Computed values

When Y$_3$Zn$_4$Al$_2$ (C2/m) is calculated with DFT (PBEsol) (remark: without LO-TO splitting), the highest optical phonon frequency at Γ is 305 cm⁻¹.
When Cd$_2$GeSiN$_4$ (I$\bar{4}$2m) is calculated with PET-OMat-S (machine-learned potential), the lowest ω$_{opt}$(Γ) (< 0 if imaginary) is 124.0 cm⁻¹.
We ran rev-vdW-DF2 on TaTi$_2$Se$_4$Te$_2$ (P3m1) (lattice parameters set to TaMo$_2$Se$_4$Te$_2$ values) and found that its density of states within about 0.2 eV of the Fermi energy is 0.720 states/eV per atom.
When NpMn$_2$Si$_2$ (I4/mmm) is calculated with r2SCAN meta-GGA, the computed electronic band gap is 0.0 eV.
We ran PBE0 on SnTeS$_4$ (P$\bar{1}$) (P$\bar{1}$-type order, 58% pairs of dissimilar atoms) and found that its computed electronic band gap is 2.2 eV.
In experiments on unstrained HfSe2 (1T, P-3m1), the smallest direct gap is 2.02 eV (reflectivity). When CdI2-type hafnium(IV) selenide (under +2.25% shear between [11$\bar{2}$0] and [1$\bar{1}$00]) is calculated with evGW@r²SCAN, the computed smallest direct gap is 2.540 eV.
We ran HSEsol on BaIn$_2$B$_2$O$_7$ (Cmcm) (lattice parameters set to BaGa$_2$B$_2$O$_7$ values) and found that its computed electronic band gap is 4.6 eV.
We ran DFT (PBEsol) on GaAl3P2Sb2 (Cm) (+1% biaxial strain in the (001) plane) and found that its V/N is 25 A^3/atom.
Experiment gives CoGa (Pm-3m) a volume of 11.92 Å³/atom (diffraction). When B2 CoGa is calculated with DFT-LDA, the V/N is 11 A^3/atom.
We ran MACE-MPA-0 (machine-learned potential) on SrZnSi$_2$O$_6$ (R$\bar{3}$) (remark: without LO-TO splitting) and found that its highest optical phonon frequency at Γ is 720 cm⁻¹.
We ran HSEsol on LiLa2FeO6 (R-3) (-2% biaxial strain in the (11-20) plane) (remark: not the ground state; doubtful) and found that its electron effective mass is 1.46 m₀.
When Ti4MnPd3 (P4/mmm) is calculated with r2SCAN meta-GGA, the density of states within about 0.2 eV of the Fermi energy is 1.044 states/eV per atom, the VRH shear modulus G is 50.29 GPa, the modulus of elasticity (Hill average) is 137.4 GPa, the elastic stiffness coefficient c$_{11}$ is 238.4 GPa, the elastic stiffness coefficient c$_{12}$ is 115.4 GPa and the elastic stiffness coefficient c$_{13}$ is 154.8 GPa.
We ran DFT-LDA on AuGaS$_2$ (I$\bar{4}$2d) and found that its E$_f$ is -0.4 eV/atom.
We ran HISS on C$_4$H$_{14}$F$_2$CoN$_2$O$_6$ (P2$_1$/c) and found that its V/N is 9 A^3/atom.
When Cu$_6$CAs$_2$ (P$\bar{3}$1m) (at 10 GPa) is calculated with DFT (PBEsol), the density of states within about 0.2 eV of the Fermi energy is 0.165 states/eV per atom.
We ran vdW-DF-C09 on In$_2$AgAu$_3$Sn$_3$ (P3m1) (lattice parameters set to In$_2$CuAu$_3$Sn$_3$ values) (remark: doubtful) and found that its density of states within about 0.2 eV of the Fermi energy is 0.290 states/eV per atom.
We ran HSE06 hybrid DFT on PbAg$_2$C$_2$O$_6$ (P$\bar{3}$) and found that its computed smallest direct gap is 4.484 eV.
When Mg$_2$TiO$_4$ (dimagnesium titanate) (Imma) (at 16 GPa) is calculated with HSE06 hybrid DFT, the computed electronic band gap is 5.2 eV.
When Hf$_3$WN$_6$ (Cmc2$_1$) is calculated with r2SCAN meta-GGA (remark: doubtful), the hole effective mass (harmonic mean over directions) is 1.442 m₀.
We ran LDA (VWN) on WMo (Cmm2) ((001) biaxial strain, ε = +3%) and found that its density of states within about 0.2 eV of the Fermi energy is 0.589 states/eV per atom.
We ran AM05 on Sc$_2$NbSbO$_8$ (Cmmm) (remark: doubtful: it includes the strain energy of another functional's geometry) and found that its E$_f$ is -2.6 eV/atom.
We ran BEEF-vdW on Cd$_6$S$_4$SeTe (Cm) and found that its hole effective mass (harmonic mean over directions) is 0.268 m₀.
When CaBi2S4 (I422) (on the lattice of CaIn2S4) is calculated with MS2, the density of states within about 0.2 eV of the Fermi energy is 0.083 states/eV per atom.
When Mn$_2$Pd$_4$InBi (R$\bar{3}$m) is calculated with DFT (PBEsol), the density of states within about 0.2 eV of the Fermi energy is 0.450 states/eV per atom, the spin polarisation near the Fermi level is -24.61 %, the VRH shear modulus G is 20.73 GPa, the modulus of elasticity (Hill average) is 59.15 GPa, the elastic stiffness coefficient c$_{11}$ is 197.4 GPa and the elastic stiffness coefficient c$_{12}$ is 115.6 GPa.
When HgFeRh4Al2 (P4/mmm) is calculated with r²SCAN+rVV10, the E$_f$ is -0.6 eV/atom.
When Sc$_3$CoAu$_2$ (P4/mmm) is calculated with DFT (PBEsol) (remark: doubtful), the E$_{MCA}$ (positive: easy axis, negative: easy plane) is 0.001 meV atom⁻¹.
When MnTiF$_6$ (manganese(II) hexafluorotitanate) (Fm$\bar{3}$m) is calculated with DD-r²SCANH, the computed electronic band gap is 5.8 eV.
When LiSbF6 (Fm-3m) is calculated with SevenNet-l3i5 (machine-learned potential), the VRH shear modulus G is 14.73 GPa, the modulus of elasticity (Hill average) is 37.93 GPa, the elastic stiffness coefficient c$_{11}$ is 50.32 GPa, the elastic stiffness coefficient c$_{12}$ is 19.51 GPa, the elastic stiffness coefficient c$_{44}$ is 14.29 GPa and the polycrystalline Poisson's ratio ν (Hill average) is 0.288.
When Ni$_2$Se$_3$ (R$\bar{3}$) is calculated with r2SCAN meta-GGA (remark: doubtful: it includes the strain energy of another functional's geometry), the E$_f$ is -0.3 eV/atom.
When AgCu$_3$Al$_3$ (R3m) is calculated with vdW-DF2, the V/N is 16 A^3/atom.
We ran HLE17 on Nb$_3$WCo$_2$Ge$_3$ (Amm2) and found that its net magnetic moment μ is 0.1 Bohr magnetons per atom.
When In$_4$Ga$_3$N$_6$Sb (R3m) is calculated with r2SCAN meta-GGA, the E$_f$ is -0.1 eV/atom.